DFT results

DFT-r2SCAN run on hexagonal La5MgIn3 [P6_3/mcm] finished: max. atomic moment = 0.34 μB, μ0M = 0.00 T, Fermi-level spin polarization magnitude = 0.00 %, energy of the lowest non-ferromagnetic order relative to the ferromagnetic state = -12 meV per magnetic atom
r²SCAN+rVV10 run on beta-Cs3Sb2Cl9 finished: volume per atom = 32 Å³ per atom [experiment: Cs3Sb2Cl9 (P321): volume = 33.68 Å³/atom (diffraction)]